According to DFT-PBE, TiZrSi2O8 (I-4m2) has a volume of 10.6 Å^3/atom.

According to DFT-PBE, the dysprosium chromium germanide Dy2CrGe2 (C2/m) has a volume of 21.1 Å^3/atom.

At the DFT-PBE level, TaV2CN2 (Amm2) ((001) in-plane biaxial strain of -0.8%) shows a volume of 9.5 Å^3/atom.

At the PBE+D3(BJ) level, SbB6N7 (Fmm2) shows a volume of 10.1 Å^3/atom.

At the DFT-PBE level, rock-salt CsCl (Fm-3m) (+0.5% uniaxial strain along [111]) shows a volume of 44.6 Å^3/atom. Experiment gives unstrained CsCl (Fm-3m) a volume of 43.24 Å³/atom (diffraction).

At the CHGNet 0.3.0 (machine-learned potential) level, the yttrium nickel boride Y3Ni13B2 (P6/mmm) shows a volume of 12.8 Å^3/atom.

According to PET-OMAD-S (machine-learned potential), Nb3AsP2 (Cm) (+0.75% biaxial strain in the (001) plane) has a volume of 16.2 Å^3/atom.

According to SevenNet-0 (machine-learned potential), the indium gallium aluminum arsenide InGa3AlAs5 (Imm2) has a volume of 24.8 Å^3/atom.

According to DFT-PBEsol, intermetallic CoPt3Ni2 (C2/m) has a volume of 13.0 Å^3/atom.

At the DFT-PBE level, the ruthenium palladium germanide RuPdGe2 (Pmn21) ((100) in-plane biaxial strain of +0.75%) shows a volume of 15.8 Å^3/atom.

According to DFT-PBEsol, beta-cobalt aluminide ((001) in-plane biaxial strain of +1%) has a volume of 11.5 Å^3/atom.

At the DFT (LDA) level, the cobalt platinum nickel silicide CoPtNi2Si4 (Pm) shows a volume of 12.3 Å^3/atom.